Calculated properties

Crystal; Space group; System; Method; Remark; Result; observed
Ta2WMoS8; Pmm2; neutral O interstitial, 24-atom cell; DFT-PBE; doubtful: the cell, or its vacuum, may be too small for this result; DOS within ~0.4 eV of E_F 0.220 states/eV per atom; -
Sn2GeTe5Se; -; ultrathin sheet; DFT-PBE; -; "mean nearest-neighbour distance 2.828 Å; thickness excluding van der Waals radii 3.647 Å; cell parameter a 3.915 Å; lattice parameter b 21.03 Å; average distance between Se and its 3 nearest neighbours 2.691 Å; average distance between Te and its 3 nearest neighbours 2.928 Å"; -
RuAl2; I4/mmm; (110) surface, 4.4 Å film; DFT-HSE06; -; calculated energy band gap 0.0 eV; bulk RuAl2 (Fddd): band gap = 0.3 eV (polycrystal, 95% dense, Arrhenius fit of resistivity above 500 K)
Cd4SSe3; Cm; (010) surface, 4.3 Å film; HSE06@PBE; -; calculated direct band gap 2.975 eV; -
Sn3Ge3N8; P-6; Si incorporated on the N sublattice (SiN) (next to 2 Ge and 1 Sn), 6.25% Si; DFT-PBE; -; "cell parameter a 8.659 Å; c-axis length 3.355 Å; average bond length at the dopant site (3 nearest neighbors) 2.376 Å; ΔV_atom/V_atom 5.196 %"; -
indium arsenide; -; (110)-oriented film, about 9 Å thick, with P for the outermost As; DFT-PBEsol; -; VBM depth below vacuum 5.1 eV; -
InGaN2; R3m; neutral In-on-Ga antisite, 28-atom cell, from the pure elements; DFT-PBEsol; -; E_form 0.9 eV; -
In3GaSe3S; P3m1; Ge incorporated on the Ga sublattice (GeGa), 1 in 4; PET-OMat-S+D3(BJ) (machine-learned potential); -; substitution energy E_sub 1.2 eV; -
Sb4Se3Te3; P-1; P incorporated on the Te sublattice (PTe) (3-fold site), 1 in 9; DFT-r2SCAN; doubtful: it includes the strain energy of another functional's geometry; substitution energy E_sub 1.0 eV; -
α-germanium selenide; -; ultrathin sheet, 3 layers; DFT (LDA); -; E_vac − E_CBM 3.9 eV; GeSe (Pnma): electron affinity = 4.27 eV (ionisation energy less the band gap)
GaAl4PSb4; R3m; (11-20) surface, 6.4 Å film; DFT-PBE; -; VBM depth below vacuum 4.8 eV; -
bcc tungsten; -; -; DFT-PBEsol; -; DOS within ~0.4 eV of E_F 0.473 states/eV per atom; -
GeSSe; P21/m; -; PBE+D3(BJ); -; enthalpy of formation -0.3 eV/atom; -
ScInGa2Se6; P-3m1; neutral interstitial In (In_i), 40-atom cell, from the pure elements; DFT-PBE; -; E_form -1.2 eV; -
Ir2Ni; P-3m1; (0001) surface plane, 12.8 Å film; DFT-PBE; -; "mean nearest-neighbour distance 2.577 Å; slab thickness between the outermost nuclei 10.48 Å; minimum nearest-neighbour distance 2.563 Å"; -
ε-Ag3Sn; Pmmn; (100) surface plane, 9.8 Å film; DFT-PBEsol; -; work function Φ 4.5 eV; -
Ge2AsP; -; Si substituting for As (site 3 of 3) in a sheet, 11.1% Si; HSE03; -; "calculated largest energy gap near the Fermi level 0.927 eV; calculated gap between the highest occupied and lowest unoccupied levels 0.902 eV; net spin magnetization integrated over the cell 1 μ_B; largest local spin magnetic moment μ_spin 0.229 μ_B"; -
Pb4S2TeSe; Fmm2; -; DFT-r2SCAN; doubtful; directionally averaged hole effective mass (harmonic mean) 0.146 m₀; -
Cs3KAg2Bi2; Pm; -; DFT-PBE; -; "average distance between K and its 15 nearest neighbours 4.274 Å; average distance between Cs and its 15 nearest neighbours 4.253 Å"; -
magnesium silicon phosphide; R-3m; (10-10) surface plane, 5.1 Å film; DFT-PBE; -; "mean nearest-neighbour distance 2.400 Å; slab thickness between the outermost nuclei 4.282 Å; minimum nearest-neighbour distance 2.306 Å"; -
2H-TaS2; P63/mmc; sheet, 3 layers; PBE+D3(BJ); -; cleaving energy 0.6 J m-2; -
Ge2Si7C3; Cm; Bi incorporated on the Ge sublattice (BiGe) (4-fold site), 1 in 6; DFT-PBE; doubtful; substitution energy E_sub 2.0 eV; -
beta-gallium(II) sulfide; P63/mmc; ultrathin sheet, 2 layers; PBE+D3(BJ); -; calculated energy band gap 2.1 eV; GaS (hexagonal layered, P63/mmc): optical gap = 3.02 eV (few layers, film, 2 layers, UV-visible absorption spectroscopy)
Ni2GeSi; P21/m; (010) surface plane, 6.8 Å film; PET-OMat-S (machine-learned potential); -; surface formation energy 1.5 J m-2; -
Nb2WVO8; Cmm2; -; revPBE; "not the ground state; doubtful: it includes the strain energy of another functional's geometry"; enthalpy of formation -2.3 eV/atom; -
Li4Zn4As3P; P-43m; C incorporated on the P sublattice (CP), 1 in 4; DFT-PBE; -; "calculated largest energy gap near the Fermi level 0.687 eV; calculated gap between the highest occupied and lowest unoccupied levels 0.000 eV"; -
manganese aluminum boride MAB phase; Cmmm; Pb incorporated on the Al sublattice (PbAl), 20% Pb; DFT-PBE; -; "DOS within ~0.4 eV of E_F 0.621 states/eV per atom; spin polarization P close to the Fermi level 12.12 %; net spin magnetization integrated over the cell 4.25 μ_B; largest local spin magnetic moment μ_spin 0.498 μ_B"; -
MnCoAlSi; F-43m; -; WC; doubtful; DOS within ~0.4 eV of E_F 0.690 states/eV per atom; -
SnSiO4; P21; -; BLYP; doubtful: it relaxed to a cell whose proportions differ from the given one's by over 8%; effective mass of electrons 0.58 m₀; -
Pb5Se3Te2; C2/m; (100) surface plane, 19.1 Å film; PET-OMAD-S (machine-learned potential); -; surface formation energy 0.4 J m-2; -
Co6Pd; C2/m; -; DFT-PBEsol; -; volume per atom 11 A^3/atom; -
Hf3TiN4; Pm-3m; neutral H interstitial, 32-atom cell; r²SCAN+rVV10; -; DOS within ~0.4 eV of E_F 0.343 states/eV per atom; -